DFT-r2SCAN predicts that LiIO3 in P63 (at 5 GPa) has a volume of 12 Å³/atom. In experiments on LiIO3 (P63) at ambient pressure, the volume is 13.44 Å³/atom (diffraction).
DFT-HSE06 gives Sc2As in P4/nmm an energy of formation of -1.1 eV/atom.
DFT-r2SCAN predicts that Zr4AuCu in Cmmm has a theoretical band gap of 0.0 eV.
DFT-HSE06 predicts that AlIn3N3Sb in P3m1, trigonal has a theoretical band gap of 0.0 eV.
DFT-r2SCAN gives MgAgSe2O6 in C2/m a lattice constant a of 8.337 Å, a lattice constant b of 5.442 Å, a lattice constant c of 6.479 Å, a density of 4.374 g/cm³, a mean distance to the nearest neighbour of 1.768 Å and a β of the conventional cell of 94.11 °.
DFT-HSE06 gives antiperovskite Mg3NAs in Pm-3m, cubic a lattice constant a of 4.198 Å, a density of 3.632 g/cm³, a mean distance to the nearest neighbour of 2.273 Å, a shortest distance from As to its first shell of neighbours of 2.969 Å and a longest distance from As to its first shell of neighbours of 2.969 Å.
PBEsol+DMFT predicts that Sn3InRh2 in Fmm2, orthorhombic has a theoretical band gap of 0.0 eV.
HSE06+D3(BJ) predicts that MgTe in R-3m, rhombohedral (uniaxially strained by -3% along [11-20], zero transverse strain) has a theoretical band gap of 2.8 eV. In the lab, unstrained MgTe (F-43m) shows a band gap of 3.6 eV.
PET-OMAD-S (machine-learned potential) gives Ga2Ru in I4/mmm, tetragonal a volume of 14 Å³/atom.
MS-PBEl predicts that SnNiF6 in R-3, rhombohedral (at 2.5 GPa) has a volume of 13 Å³/atom. Experiment gives SnNiF6 (R-3) at ambient pressure a volume of 13.18 Å³/atom (diffraction).
TM predicts that Hf2N in I41/amd, tetragonal (same cell size and shape as Ti2N) has a density of states within about 0.2 eV of the Fermi level of 0.374 states/eV per atom.
r2SCAN+D3(BJ) gives SnInO3 in P-31m, trigonal a hole mass (harmonic mean over directions) of 0.820 m_e.